compound, theory, DOS within ~0.4 eV of EF [states/eV per atom], near-EF spin polarization [%], maximum spin magnetic moment on a single atom [μB], expt.
Heusler Co2FeSi, PBEsol, 1.135, -66.90, 2.698, "ordered moment = 2.6 μB (L2_1 full Heusler, for Fe, 300 K, XMCD at L2)"